Formula, Space group, System, expt., Functional, Remark, Result
PdAs2, Pa-3, -, -, PBEsol, -, density of states within about 0.4 eV of the Fermi level 0.230 states/eV per atom
Bi2Sb2Se3Te3, Cm, -, -, HSE06@PBE, -, theoretical band gap 0.45 eV
SnSi3, Fmm2, -, -, PBE, doubtful: it includes the strain energy of another functional's geometry, energy of formation 0.21 eV/atom
Ta2NbC3, Immm, "(001) slab, 18.9 Å thick", -, PET-OMat-S (machine-learned potential), -, surface energy 2.91 J/m2
HfTiSSe3, Pm, "2D sheet, 2 layers thick", -, PBE+D3(BJ), doubtful, density of states within about 0.2 eV of the Fermi level 0.148 states/eV per atom
NiAl (nickel monoaluminide), R-3m, "zinc at the aluminum position, sublattice concentration 1/16", -, LDA, doubtful: it includes the strain energy of another functional's geometry, substitution energy 0.45 eV
SnSiO4, P-42_1m, "(100) slab, 9.1 Å thick", -, HSE06@PBE, -, theoretical band gap 3.59 eV
BN, Fmm2, "sheet, 5 layers", "BN (hexagonal, P63/mmc): band gap = 5.9 eV (monolayer, 298 K, approximate value)", HSE06@PBE, -, theoretical band gap 5.66 eV
In2GaAl3P6, Cm, -, -, PBEsol, -, static permittivity 11.9
SrGaSiH, P3m1, "(11-20) slab, 8.4 Å thick", -, HSE06@PBE, -, theoretical band gap 1.07 eV
YGa2N3, P3m1, "manganese at the gallium position (site 2 of 2), sublattice concentration 1/8", -, SevenNet-l3i5 (machine-learned potential), -, substitution energy 0.98 eV
GaAl5, C2/m, "(100) surface, 12.0 Å film", -, PBE, -, theoretical band gap 0.00 eV
orthorhombic antiperovskite Ca3NP, -, -, -, HSE06+D3(BJ), -, theoretical band gap 2.13 eV
AlBN2, Cm, "(010) slab, 6.7 Å thick", -, PBE, -, theoretical band gap 2.09 eV
Ca2Cl3Br, P-6m2, "(11-20) slab, 11.8 Å thick", -, PBE0@PBE, -, electron affinity 1.42 eV
Mg4Zn4Te7Se, Pm, -, -, PBE, -, mean electron mass 0.14 m_e
PdSeS, P2_1/c, -, PdSeS (PdS2 type): band gap = 0.65 eV, B3LYP, -, theoretical widest gap near the Fermi level 1.284 eV; theoretical gap between filled and empty levels 1.284 eV
Al2PAs, R3m, -, -, MACE-MPA-0 (machine-learned potential), without LO-TO splitting, top optical phonon 396 cm-1
CdZnSe2, R3m, "neutral selenium vacancy (next to 3 Cd and 1 Zn), biaxially strained by +2% in the (0001) plane ({111} in cubic notation), cell of 28 atoms", "undoped CdZnSe2 (alloy, F-43m): band gap = 2.1 eV (experimental value quoted from Adachi's 2009 compilation)", PBE0@PBE, -, theoretical widest gap near the Fermi level 3.058 eV; theoretical gap between filled and empty levels 3.058 eV
wurtzite GaP, P63mc, -, "GaP (P63mc): band gap = 2.19 eV (nanostructure, film, 10 K, photoluminescence excitation)", GLLB-SC, -, theoretical smallest direct gap 2.142 eV
FeNi3ZnAl3, P4mm, "(110) slab, 4.1 Å thick", -, PBE, -, density of states within about 0.2 eV of the Fermi level 0.624 states/eV per atom; spin polarisation near the Fermi level -8.15 %; largest spin moment on one atom 2.250 μB
zinc-blende SnGe, -, "(110) slab, 8.7 Å film with H-terminated surfaces", -, HSE06, -, theoretical band gap 1.39 eV
GeSiO4, P21/c, "(001) surface, 4.7 Å film", -, PBE, -, ionization energy 7.33 eV
CsCl-type LaHg, Pm-3m, "(110) surface, 8.3 Å film", -, r²SCAN, -, work function 3.22 eV